DFT results

Task: estimate the PBE result for alpha-iron(II) sulphate (space group Cmcm, #63) (+2.4% uniaxial strain along [100]).
Answer: net spin moment 0.67 Bohr magnetons per atom

Q: What does PBE give for MgZnO2 (space group Pmn21) (-0.8% biaxial strain in the (001) plane)?
A: The lattice parameter a is 3.275 angstrom, the lattice constant b is 5.628 angstrom, the unit-cell edge length c is 5.283 angstrom, the ρ_calc is 4.149 g/cc, the nearest-neighbor distance averaged over all atoms is 1.983 angstrom and the smallest first-neighbour distance of magnesium is 1.978 angstrom.

Task: estimate the optB88-vdW result for trigonal WSSe (space group P-3m1, #164) (remark: without LO-TO splitting).
Answer: highest optical phonon frequency at Γ 412 cm^-1
Experimentally, WSSe (P3m1) has a highest zone-centre phonon of 422 cm⁻¹ (film, 1 layer, 10 K, Raman).

Task: estimate the PBEsol result for rhombohedral TiSn3S8 (space group R-3m, #166) (-1% uniaxial strain along [1-100]).
Answer: mean atomic volume 22.1 Å^3/atom

Task: estimate the PBE result for tetragonal NiCu2Zn (space group P4/mmm, #123).
Answer: mean atomic volume 12.0 Å^3/atom
In experiments on NiCu2Zn (P4/mmm), the volume is 12.01 Å³/atom (diffraction).

Task: estimate the PBEsol result for rhombohedral ordered Ge0.2Si0.8C (space group R3m, #160).
Answer: electron effective mass m* 0.30 m0

Task: estimate the PET-OMAD-S (machine-learned potential) result for Sn4Ge9C3 (space group P3m1).
Answer: Voigt–Reuss–Hill shear modulus 36.17 GPa, E_VRH 93.21 GPa, single-crystal elastic constant C11 117.6 GPa, single-crystal elastic constant C12 46.82 GPa, single-crystal elastic constant C13 45.08 GPa and single-crystal elastic constant C33 156.1 GPa

Task: estimate the LDA result for tetragonal HgBa2CuO4 (space group P4/mmm, #123) (remark: doubtful).
Answer: largest O–ligand distance in the first coordination shell 1.955 angstrom

Q: What does r²SCAN give for tetragonal Rh3PtNi2Al6 (space group P4mm, #99) (-2.25% biaxial strain in the (001) plane, other dimensions held)?
A: The nearest-neighbor distance averaged over all atoms is 2.503 angstrom, the smallest first-neighbour distance of platinum is 2.617 angstrom and the largest Pt–ligand distance in the first coordination shell is 3.148 angstrom.

Q: What does PET-OMAD-S (machine-learned potential) give for SnHfSi2O8 (space group Imm2) (+0.8% biaxial strain in the (001) plane)?
A: The mean atomic volume is 10.2 Å^3/atom.

Q: What does PBE give for tetragonal ZrCuInBi (space group P4/nmm, #129) (+2% biaxial strain in the (001) plane) (remark: doubtful)?
A: The lattice strain perpendicular to the (001) planes is -2.111 %.

Task: estimate the LDA result for CuInAsCl (space group I212121) (+2% biaxial strain in the (100) plane, other dimensions held) (remark: doubtful).
Answer: density of states within about 0.2 eV of the Fermi energy 0.029 states/eV per atom

Task: estimate the revTPSS result for Pb3Hg2S5 (space group C2/m) (remark: doubtful: it includes the strain energy of another functional's geometry).
Answer: enthalpy of formation -0.32 eV per atom

Q: What does r2SCAN+rVV10 give for monoclinic MgSn3O4 (space group Cm, #8) (+2.4% uniaxial strain along [001])?
A: The E(ε) − E(0) is 1.401 meV atom⁻¹ and the uniaxial stress σ (positive in tension) is 1.075 GPa.

Q: What does PBE+D3(BJ) give for orthorhombic B4N3P (space group Pmm2, #25)?
A: The lattice parameter a is 2.671 angstrom, the lattice constant b is 6.589 angstrom, the unit-cell edge length c is 4.726 angstrom, the ρ_calc is 2.320 g/cc and the nearest-neighbor distance averaged over all atoms is 1.513 angstrom.

Q: What does PET-OMat-S (machine-learned potential) give for orthorhombic CoMoSi4 (space group Cmmm, #65)?
A: The enthalpy of formation is -0.15 eV per atom.